{"formula": "Cu1 Ni2 Ru2", "sg": "C2/m", "case": "-0.8% (100) biaxial strain", "xc": "MACE-MPA-0 (machine-learned potential)", "E_strain [meV per atom]": 1.665, "⟨σ_∥⟩ (tension positive) [GPa]": -2.687}
{"formula": "Ba3 Hf1 O9 Ti2", "sg": "Cmmm", "xc": "DFT-PBEsol", "ΔE_f [eV atom⁻¹]": -3.28}
{"formula": "orthorhombic zinc germanium dinitride", "case": "+1.5% (001) biaxial strain", "xc": "DFT-PBE", "conduction-band effective mass [m_0]": 0.17}
{"formula": "NbVO5", "sg": "Cm", "case": "+6.75% shear strain between [010] and [100]", "xc": "DFT-PBE", "calculated direct band gap [eV]": 1.916}
{"formula": "Co3 Pt1 Rh1", "sg": "R3m", "case": "+0.8% (0001) biaxial strain", "xc": "DFT-PBEsol", "net magnetic moment μ [μ_B/atom]": 1.18}
{"formula": "S1 Se2 Te1 Zn4", "sg": "P3m1", "case": "+2.4% (0001) biaxial strain", "xc": "DFT-r2SCAN", "hole eff. mass (directional harmonic avg.) [m_0]": 0.324, "E_strain [meV per atom]": 9.907, "⟨σ_∥⟩ (tension positive) [GPa]": 2.743}
{"formula": "Ti3Co3Ge2Si", "sg": "P-6", "xc": "DFT-r2SCAN", "mean density of states in a window of roughly ±0.2 eV centred on E_F [states/eV per atom]": 0.692}
{"formula": "Ga2 Mg1 S2 Se2", "sg": "C2", "case": "+0.75% (001) biaxial strain", "xc": "DFT-PBE", "mean atomic volume [Å³ per atom]": 24.9}
{"formula": "BaSrTi2O6 (BST 50/50)", "sg": "Amm2", "case": "-1.5% strain applied along the [001] axis", "xc": "DFT-PBEsol", "longest O–X distance (X = first-shell neighbor) [Å]": 2.031, "mean transverse normal strain [%]": 0.270}
{"formula": "Hf3Sn3N8", "sg": "R-3m", "xc": "DFT-PBE", "remark": "doubtful: it includes the strain energy of another functional's geometry", "ΔE_f [eV atom⁻¹]": -0.73}
{"formula": "PbSnO3 (lead metastannate)", "sg": "Amm2", "xc": "GW (G0W0 from PBE)", "calculated band gap [eV]": 1.90, "expt.": "PbSnO3 (Fd-3m): band gap 2.8 eV (powder, UV-vis diffuse reflectance)"}
{"formula": "Eu1 Nd2 O9 Ta2", "sg": "Cmc2_1", "xc": "PBE+U", "unit-cell parameter a [Å]": 25.43, "b [Å]": 5.597, "cell length c [Å]": 5.657}